Task: estimate the vdW-DF-C09 result for Hg5ZnSe2Te4 [P3m1, trigonal].
Answer: atomic volume 31.0 Å^3/atom

Task: estimate the GFN1-xTB (tight binding) result for gallium aluminum phosphide (GaAl2P3) [P3m1, trigonal] (-3.6% equibiaxial strain in (0001)).
Answer: atomic volume 20.6 Å^3/atom

Q: What does rVV10 give for GaI [C2/m]?
A: The atomic volume is 38.0 Å^3/atom.

Task: estimate the SevenNet-l3i5 (machine-learned potential) result for the Ta-Ru compound TaRu5 [Amm2, orthorhombic].
Answer: atomic volume 14.6 Å^3/atom

Q: What does r²SCAN0 give for strontium calcium bismuth oxide (SrCa4Bi2O2) [Pmm2, orthorhombic]?
A: The atomic volume is 25.0 Å^3/atom.

Q: What does DFT-PBEsol give for the Pt-Al compound Pt3Al [Pm-3m, cubic] (-0.8% equibiaxial strain in (110))?
A: The atomic volume is 14.4 Å^3/atom.

Task: estimate the DFT (LDA) result for SiO2 [C2221] (at 2 GPa).
Answer: atomic volume 13.3 Å^3/atom
In experiments on SiO2 (C2221) at ambient pressure, the volume is 15.08 Å³/atom (diffraction).

Q: What does rMS-RPBEl give for Hf6N2O [P-31m]?
A: The atomic volume is 15.4 Å^3/atom.

Q: What does DFT-HSE06 give for Fr4Na4Te3Se [I4mm, tetragonal]?
A: The atomic volume is 40.3 Å^3/atom.

Task: estimate the HSE03 result for the Zr-Ir-Cu-In compound ZrIrCuIn [F-43m, cubic].
Answer: atomic volume 17.0 Å^3/atom

Task: estimate the r²SCAN-L result for gallium aluminum nitride (GaAl3N4) [P-43m, cubic] (-0.75% equibiaxial strain in (111)).
Answer: atomic volume 10.5 Å^3/atom

Q: What does r²SCAN+SOC give for the Mg-Ag-Zn compound MgAg2Zn3 [P6/mmm, hexagonal]?
A: The atomic volume is 17.0 Å^3/atom.

Q: What does DFT-r2SCAN give for SrV2O6 [C2/m]?
A: The atomic volume is 13.1 Å^3/atom.
When SrV2O6 (Pnma) is measured, the volume is 12.49 Å³/atom (diffraction).

Task: estimate the DFT-HSE06 result for Y6C2NO3 [C2/m, monoclinic] (at 4 gigapascals).
Answer: atomic volume 14.4 Å^3/atom

Task: estimate the r²SCAN+D3(BJ) result for CsZnSbCl6 [P312].
Answer: atomic volume 32.9 Å^3/atom

Q: What does DFT (LDA) give for yttrium silver tin sulfide (YAgSn2S4) [P2/m, monoclinic] (+2% [001] uniaxial strain)?
A: The atomic volume is 21.7 Å^3/atom.

Q: What does DFT-PBEsol give for the Hf-Ni-Sn compound Hf2NiSn3 [R-3m, rhombohedral]?
A: The atomic volume is 19.5 Å^3/atom.

Task: estimate the DFT-PBEsol result for Ga2AlNP2 [I-4m2, tetragonal].
Answer: atomic volume 17.0 Å^3/atom

Task: estimate the DFT-PBEsol result for wurtzite magnesium telluride.
Answer: atomic volume 33.4 Å^3/atom
When it is measured, the volume is 33.00 Å³/atom (diffraction).

Task: estimate the DFT-r2SCAN result for titanium silver nitride (Ti3AgN) [P6_3/mmc, hexagonal].
Answer: atomic volume 14.2 Å^3/atom

Q: What does PET-OMAD-S (machine-learned potential) give for B19 MoRh (-1.2% [010] uniaxial strain)?
A: The atomic volume is 14.2 Å^3/atom.

Q: What does DFT (LDA) give for β-molybdenum disilicide [P6_222, hexagonal]?
A: The atomic volume is 13.0 Å^3/atom.
Measurements on MoSi2 (I4/mmm) find a volume of 13.42 Å³/atom (diffraction).

Q: What does PET-OMat-S (machine-learned potential) give for the Al-Co-Pt compound AlCo3Pt2 [P2/m, monoclinic]?
A: The atomic volume is 13.0 Å^3/atom.

Q: What does DFT-HSE06 give for V2Mn [I4/mmm] (-1% biaxial strain in the (110) plane)?
A: The atomic volume is 11.8 Å^3/atom.

Task: estimate the DFT-HSE06 result for the Os-Al compound Os3Al [Fm-3m, cubic].
Answer: atomic volume 13.9 Å^3/atom

Task: estimate the PBEsol+D3(BJ) result for Ga2CS [I-42d, tetragonal] (-2.4% equibiaxial strain in (100)).
Answer: atomic volume 15.2 Å^3/atom

Q: What does DFT-PBEsol give for Co8Al3C [P422]?
A: The atomic volume is 10.9 Å^3/atom.

Task: estimate the DFT-PBEsol result for the Rh-In-Sn compound Rh2In2Sn [P-3m1, trigonal].
Answer: atomic volume 18.8 Å^3/atom

Q: What does N12 give for CoGeSi [F-43m]?
A: The atomic volume is 13.3 Å^3/atom.

Task: estimate the DFT-PBEsol result for SnSiS4 [I-4, tetragonal].
Answer: atomic volume 24.6 Å^3/atom

Q: What does PET-OMAD-S (machine-learned potential) give for CdGa4Sb4Se [R3m, rhombohedral]?
A: The atomic volume is 28.5 Å^3/atom.

Q: What does MACE-MPA-0 (machine-learned potential) give for AlIn2Se2S2 [C2/m, monoclinic]?
A: The atomic volume is 22.9 Å^3/atom.